Formula; Symmetry; Case; experimental value; Theory; Remark; Result
layered perovskite Sr2TiO4; -; (0 1 0) face; -; r2SCAN; -; surface energy 1.1 J/m²
L12 Cu3Ag; #221; -; -; r2SCAN; -; volume 13 Å³ per atom
Bi2SeS2; #166; -; -; r²SCAN+rVV10; -; "density 6.86 g/cm³; energy above competing phases 42 meV/atom; cohesive energy 3.20 eV/atom"
Zr4GaN2; #63; compare: mixture; -; LDA against the same mixture relaxed again; -; energy in LDA above the mixture of its competing phases 21 meV per atom
half-Heusler ScPtSb; -; -; -; r²SCANh; -; volume 21 Å³ per atom
MgHgSe2; #122; -; -; r²SCAN+rVV10; -; "density 5.80 g/cm³; energy above competing phases 36 meV/atom; cohesive energy 2.82 eV/atom"
EuInN; #63; -; -; r2SCAN; -; "density 8.15 g/cm³; energy above competing phases 23 meV/atom; cohesive energy 3.88 eV/atom; states at Fermi level 0.22 per eV per atom"
Mn3InC; #221; (1 0 0) face; -; r2SCAN; on the Mn2C side of (100), C next to Mn, H to C and Mn; "barrier to splitting adsorbed CH4 in r2SCAN 1.26 eV; barrier to splitting gaseous CH4 in r2SCAN 1.201 eV; transition-state energy for splitting CH4 in r2SCAN 1.20 eV"
Ti2WPd; #225; (1 1 0) face, slab: large; -; r2SCAN; -; adsorption energy of F by r2SCAN -2.134 eV
Hf3Si; P42/n; ion: He, by: interstitial, directions: 1; -; a learned potential (on structures that it relaxed and DFT didn't); -; migration barrier for interstitial He along the easiest path, by a learned potential 0.17 eV
ScMnPt2; P4/mmm; neutral Pt vacancy, Pt-rich; -; r2SCAN; -; formation energy 2.6 eV
Hf3Sn; Cmcm; (001) surface; -; r²SCAN+rVV10; -; work function 4.3 eV
K2Sn(SO4)2; #166; -; -; r2SCAN; -; magnetic moment 0.0 μB per atom
LaIr3Ge2; P6/mmm; -; -; r2SCAN; -; magnetic moment 0.0 μB per atom
KZnScTe3; Cmcm; -; -; r²SCAN+rVV10; -; "shear modulus 15 GPa; Young's modulus 38 GPa"
RbNaO; #129; -; -; r2SCAN; -; electronic permittivity by r2SCAN 3.11
MgGa2Se4; #82; -; -; r2SCAN; -; "shear modulus 21 GPa; Young's modulus 53 GPa"
Ca3RuO6; #14; -; -; r²SCAN+U; the magnetic order is undecided; magnetic moment 0.2 μB per atom
Hg2WO4; #15; -; -; HSE06; -; calculated band gap 3.0 eV
Sr2TaN3; C2/c; -; -; r2SCAN; -; "density 6.20 g/cm³; energy above competing phases -154 meV/atom; cohesive energy 5.66 eV/atom"
pyrochlore Y2Ti2O7; #227; -; -; G₀W₀@r²SCAN; -; calculated excess of the least direct gap over the band gap by G0W0, before the exciton 0.04 eV
YHg; #221; -; -; r²SCAN+rVV10; -; bulk modulus 77 GPa
MnGaGe; #129; (1 1 1) face; -; RPBE; on (111), next to Ga, Ge and Mn; "barrier to splitting adsorbed N2 in RPBE 2.64 eV; barrier to splitting gaseous N2 in RPBE 2.43 eV; energy of N2's fragments side by side in RPBE 0.86 eV; transition-state energy for splitting N2 in RPBE 2.428 eV"
ZnIn2SnO6; R3; -; -; DD-r²SCANH with spin-orbit coupling; -; calculated band gap 4.0 eV
ScRuGe; #189; (0001) face; -; r²SCAN+rVV10; -; surface energy 2.3 J/m²
SrZnO2; #62; -; SrZnO2 (Pnma): band gap = 3.95 eV (nanostructure, optical absorption edge); G0W0 with the Bethe-Salpeter equation (from r²SCAN); -; "calculated optical gap by G0W0 and the Bethe-Salpeter equation 4.15 eV; energy of the lowest direct exciton by G0W0 and the Bethe-Salpeter equation 4.15 eV; calculated binding energy of the exciton that the optical gap counts 0.32 eV"
AgCu16Mg8Ge7Te32; I-42m; -; -; r²SCAN+rVV10; -; calculated band gap 0.0 eV
Y4GeS3; #139; -; -; r²SCAN+rVV10; -; "density 4.93 g/cm³; energy above competing phases -8 meV/atom; cohesive energy 5.91 eV/atom; states at Fermi level 0.30 per eV per atom"
LaTiBi3; Pbcm; -; -; r²SCAN+rVV10; -; bulk modulus 62 GPa
WO3; #14; interstitial zinc; -; a hydrogen-like model (on r²SCAN's band mass); a hydrogen-like estimate; "defect's donor level, below the conduction-band bottom 0.02 eV; defect's deepest level, from the nearer band edge 0.06 eV"
Ba5P2O2; #46; -; -; DD-RSH-CAM with spin-orbit coupling; -; calculated excess of the least direct gap over the band gap by DD-RSH-CAM 0.07 eV
LaSbTe; #129; -; -; r2SCAN; -; formation energy -1.5 eV per atom